Calculated properties

Calculations on HgNa$_{2}$SiS$_{2}$Se$_{2}$ (Fmm2, #42) with HSE06 yield a mean atomic volume of 26.4 A^3/atom.
With r²SCAN, we obtain for Ca4Ir2PdPtZn2 (Cm) a mean atomic volume of 20.5 A^3/atom.
Calculations on the Mg-Hf-Zn compound MgHfZn$_{2}$ (Fm$\bar{3}$m, #225) with MACE-MPA-0 (machine-learned potential) yield a mean atomic volume of 17.2 A^3/atom.
With LDA, we obtain for Ga$_{2}$MgS$_{3}$Se (P1, #1) a mean atomic volume of 21.9 A^3/atom.
Calculations on Ga$_{2}$PSb (I$\bar{4}$2d, #122) with PET-OMat-S (machine-learned potential) yield a mean atomic volume of 25.0 A^3/atom.
With PBEsol, we obtain for magnesium copper hafnium telluride (MgCu$_{2}$HfTe$_{4}$) (I$\bar{4}$2m, #121) a mean atomic volume of 29.1 A^3/atom.
With PET-OMat-S+D3(BJ) (machine-learned potential), we obtain for 3R-MoSSe (R3m) a mean atomic volume of 18.5 A^3/atom.
With r²SCAN, we obtain for barium platinum oxide (BaPt$_{4}$O$_{8}$) (R$\bar{3}$m, #166) a mean atomic volume of 16.2 A^3/atom.
Calculations on the Ta-V-Ni compound Ta$_{2}$V$_{3}$Ni (R$\bar{3}$m, #166) with r²SCAN yield a mean atomic volume of 14.3 A^3/atom.
With rev-vdW-DF2, we obtain for skippenite (Bi$_{2}$Se$_{2}$Te) (under 1.5 GPa) a mean atomic volume of 29.7 A^3/atom. Experimentally, Bi2Se2Te (R-3m) at ambient pressure has a volume of 29.43 Å³/atom (diffraction).
With optB88-vdW, we obtain for the Mg-Zr-Rh compound MgZr$_{2}$Rh (P4mm, #99) (under 1.5 GPa) a mean atomic volume of 19.3 A^3/atom.
Calculations on niobium gallium carbide (Nb$_{3}$GaC$_{2}$) (P6$_{3}$/mmc, #194) with PET-OMAD-S (machine-learned potential) yield a mean atomic volume of 13.2 A^3/atom.
With PET-MAD-S 1.6 (machine-learned potential), we obtain for GaBP$_{2}$ (Cm, #8) a mean atomic volume of 15.5 A^3/atom.
Calculations on the Y-Zr-Co-Al compound YZrCo$_{3}$Al (R3m, #160) with vdW-DF3-opt1 yield a mean atomic volume of 14.7 A^3/atom.
With HSE06, we obtain for Ti$_{4}$ZrHfSc$_{2}$Sb$_{4}$ (Amm2, #38) a mean atomic volume of 20.4 A^3/atom.
Calculations on Lu$_{2}$SbTe (C2/m, #12) with HISS yield a mean atomic volume of 27.8 A^3/atom.
With r2SCAN+SOC, we obtain for the Mg-Cu-Ga compound Mg$_{4}$CuGa (I422, #97) (biaxially strained by -1.5% in the (100) plane) a mean atomic volume of 18.7 A^3/atom.
Calculations on ZrMnCoGe (F-43m) with B3LYP+SOC yield a mean atomic volume of 13.9 A^3/atom.
Calculations on cubic perovskite BaMoO3 (Pm-3m) (+0.5% uniaxial strain along [001]) with PBEsol yield a mean atomic volume of 12.9 A^3/atom.
Calculations on Al$_{2}$AsSb (R3m, #160) with PBEsol yield a mean atomic volume of 25.9 A^3/atom.
With r2SCAN+SOC, we obtain for tantalum zirconium carbide (Ta$_{2}$Zr$_{4}$C$_{3}$) (P3m1, #156) a mean atomic volume of 16.0 A^3/atom.
With Tersoff (force field), we obtain for hexagonal diamond elemental silicon (P6$_{3}$/mmc, #194) a mean atomic volume of 20.0 A^3/atom. In experiments on Si (Fd-3m), the volume is 20.02 Å³/atom (diffraction).
With PBEsol, we obtain for Hg$_{2}$SeS (P$\bar{4}$m2, #115) a mean atomic volume of 27.2 A^3/atom.
With r²SCAN, we obtain for Lu$_{2}$NS (P6$_{3}$/mmc, #194) a mean atomic volume of 16.2 A^3/atom.